Computed values

## Ti<sub>3</sub>WIr<sub>2</sub> [Cmmm], (130)-oriented surface, top layer Ti (out of 3 Ti), then WIr<sub>2</sub>
r²SCAN results
work function: 3.65 eV

## chalcopyrite AgInSe<sub>2</sub> [I-42d], (101)-oriented surface, top layer Ag, then Se and Ag, from the bulk band edges
HSE results
IP: 5.85 eV

## wurtzite GaN, pair made of an indium dopant on a gallium site and a silicon dopant on a gallium site
HSE results
binding energy E<sub>b</sub> (E<sub>F</sub> at the VBM, positive = bound): 0.09 eV
binding energy E<sub>b</sub> (E<sub>F</sub> at midgap, positive = bound): 0.09 eV
binding energy E<sub>b</sub> (E<sub>F</sub> at the CBM, positive = bound): 0.09 eV
binding energy E<sub>b</sub> (neutral pair from neutral constituents, positive = bound): 0.09 eV

## tsumoite (BiTe), (0001)-oriented surface, top layer Te, then Bi, Te, Bi, Te and Bi
r2SCAN+rVV10 results
change in distance of the outermost Te atoms from the slab midplane on relaxation: 0.00 Å

## Sr3(BO3)P [P63/mmc], (11-24) surface, ending in O over Sr, from the bulk band edges
r²SCAN results
IP: 2.24 eV

## L12 FeNi<sub>3</sub>, S at infinite dilution
r²SCAN results
remark: it replaces Fe
solution energy referenced to the solute chemical potential at saturation: 1.75 eV
ΔV: 0.9 Å³ per solute atom
impurity moment μ<sub>imp</sub>: 0.1 μB

## Cd<sub>4</sub>TeSe<sub>3</sub> [Pmm2], (010)-oriented surface, top layer CdSe, then CdSe and CdSe, from the bulk band edges
HSE results
EA: 4.64 eV

## melilite-type Sr<sub>2</sub>ZnGe<sub>2</sub>O<sub>7</sub>, (110)-oriented surface, top layer GeO, then 2 O, from the bulk band edges
HSE results
EA: 2.57 eV

## α-Tb<sub>2</sub>S<sub>3</sub>, oxygen dopant on a sulfur site, 4c site (0.27, 0.25, 0.2), most favorable growth conditions for this defect
r2SCAN with HSE06 band edges results
formation energy ΔE<sub>f</sub> with the Fermi level at the center of the bandgap: 1.25 eV

## SrAg3As2 [C2/m], neutral Sr vacancy, Sr-rich
r²SCAN results
formation enthalpy: 3.57 eV

## V<sub>4</sub>GaAlN<sub>2</sub> [P-6m2], (10-10)-oriented surface, top layer Al (out of V<sub>2</sub>Al), then 2 V (out of V<sub>2</sub>Ga) and 2 N and, on the other side, top layer Ga (out of V<sub>2</sub>Ga), then 2 V (out of V<sub>2</sub>Al) and 2 N
r²SCAN results
mean surface excess energy per unit area: 1.73 J m-2
isotropic part of the mean tensile surface stress: 1.8 N/m

## WSi<sub>2</sub>O<sub>6</sub> [C2/c], (110)-oriented surface, top layer O, then WO
r2SCAN+U results
W magnetic moment (topmost sites, within atomic spheres): 0.77 μB

## Sr<sub>2</sub>Ru<sub>3</sub>O<sub>8</sub> [C2/m], (31-1)-oriented surface, top layer O, then O and Ru, from the bulk band edges
r²SCAN results
IP: 4.45 eV

## Ca<sub>2</sub>BiF [P2<sub>1</sub>/c], lanthanum dopant on a calcium site, at (0.36, 0.51, 0.22) on a 4e lattice site
r2SCAN+rVV10 with HSE06 band edges results
number of unpaired spins in charge state +1: 0.00
number of unpaired spins in charge state 0: 1

## MnGa<sub>2</sub>S<sub>4</sub> [I-4]
r²SCAN results
mean atomic volume: 21.9 A^3/atom
expt.: MnGa2S4 (C2/c): volume 20.77 Å³/atom (diffraction)

## PdB<sub>2</sub>O<sub>4</sub> [I-42d], vacancy on the oxygen sublattice, Wyckoff 8d, x = 0.25, y = 0.25, z = 0.12, optimal growth conditions for forming this defect
r2SCAN with HSE06 band edges results
remark: further charges may be stable
formation energy ΔE<sub>f</sub> with the Fermi level at the center of the bandgap: 3.14 eV

## Mg<sub>2</sub>CdSeS<sub>2</sub> [Cmc2<sub>1</sub>], nitrogen dopant on a sulfur site, defect formation energy minimized over growth conditions
r2SCAN+rVV10 with HSE06 band edges results
formation energy (charge +3, Fermi level at VBM): 2.74 eV
formation energy (charge +2, Fermi level at VBM): 2.53 eV
formation energy (charge 0, Fermi level at VBM): 2.91 eV
formation energy (charge -1, Fermi level at VBM): 3.79 eV

## BaZnP<sub>2</sub>O<sub>7</sub> [P-1], interstitial oxygen
HSE results
remark: further charges may be stable
E(0/+) - E<sub>VBM</sub>: 1.24 eV
E<sub>CBM</sub> - E(0/+): 5.26 eV
E(2-/0) - E<sub>VBM</sub>: 2.96 eV
E<sub>CBM</sub> - E(2-/0): 3.55 eV

## HfO2 [Pca21], Mg on Hf's site next to Si on Hf's site
HSE results
remark: the host may rearrange around Mg_Hf–Si_Hf(0)
metastable E(-/0) - E<sub>VBM</sub>: 2.18 eV
metastable E<sub>CBM</sub> - E(-/0): 3.91 eV

## BaAg<sub>2</sub>MnV<sub>2</sub>O<sub>8</sub> [P-3], (10-10)-oriented surface, top layer AgO (out of AgVO<sub>2</sub>), then VO (out of AgVO<sub>2</sub>) and O, from the bulk band edges
r2SCAN+U results
EA: 3.28 eV

## Pb<sub>6</sub>B<sub>10</sub>O<sub>21</sub> [P-1], vacancy on the boron sublattice, most favourable growth environment for this defect, position 2i, (x, y, z) = (0.28, 0.83, 0.24)
r2SCAN with HSE06 band edges results
remark: further charges may be stable
formation energy ΔE<sub>f</sub> with the Fermi level at the center of the bandgap: 1.81 eV

## low-temperature Ru<sub>2</sub>Ge<sub>3</sub>, (110)-oriented surface, top layer Ge, then Ge and 2 Ru
r²SCAN results
work function: 4.57 eV

## monoclinic ZrO<sub>2</sub>, pair made of a fluorine dopant on an oxygen site and a vacancy on the zirconium sublattice
HSE results
remark: F_O–v_Zr can rearrange into a lower defect; shallow levels aren't counted
lowest stable charge state q<sub>min</sub>: -3 e

## CaCO<sub>3</sub> [P-1], (10-1)-oriented surface, top layer 2 O, then C
r²SCAN results
change in distance of the outermost O atoms from the slab midplane on relaxation: -0.15 Å

## NaVSi<sub>2</sub>O<sub>6</sub> [C2/c], (110)-oriented surface, top layer O, then VO
r2SCAN+U results
V magnetic moment (topmost sites, within atomic spheres): 1.45 μB

## Bi<sub>25</sub>VO<sub>40</sub> [C2], vacancy on the bismuth sublattice, 4c site (0.25, 0.05, 0.43), most favorable growth conditions for this defect
r2SCAN with HSE06 band edges results
formation energy ΔE<sub>f</sub> with the Fermi level at the center of the bandgap: 1.27 eV

## SrCu<sub>2</sub>O<sub>3</sub> [Cmmm], (111)-oriented surface, top layer O, then Cu
r²SCAN results
depth of empty surface states below the conduction band minimum: 0.30 eV
average surface stress (f<sub>xx</sub> + f<sub>yy</sub>)/2 (positive in tension): 0.9 N/m

## Ga<sub>7</sub>BN<sub>8</sub> [Cm], interstitial gallium
HSE results
remark: further charges may be stable
E(2+/3+) - E<sub>VBM</sub>: 2.69 eV
E<sub>CBM</sub> - E(2+/3+): 0.73 eV
E(+/2+) - E<sub>VBM</sub>: 3.24 eV
E<sub>CBM</sub> - E(+/2+): 0.19 eV
E(0/+) - E<sub>VBM</sub>: 3.40 eV
E<sub>CBM</sub> - E(0/+): 0.03 eV

## K2MgH4 [I4/mmm], Sc on Mg's site
HSE results
E(0/+) - E<sub>VBM</sub>: 2.93 eV
E<sub>CBM</sub> - E(0/+): 1.58 eV
E(-/0) - E<sub>VBM</sub>: 4.46 eV
E<sub>CBM</sub> - E(-/0): 0.05 eV

## Eu<sub>2</sub>GeB<sub>2</sub>O<sub>8</sub> [Pbcn], (110)-oriented surface, top layer O (out of GeO<sub>2</sub>), then GeO (out of GeO<sub>2</sub>) and BO
r²SCAN results
average surface stress (f<sub>xx</sub> + f<sub>yy</sub>)/2 (positive in tension): 0.9 N/m

## VOs [Pm-3m], (100)-oriented surface, top layer a half layer of V, then Os
r²SCAN results
work function: 3.86 eV

## chalcopyrite ZnSnN<sub>2</sub> [I-42d], (001)-oriented surface, top layer Sn (out of ZnSn), then 2 N, from the bulk band edges
HSE results
IP: 5.68 eV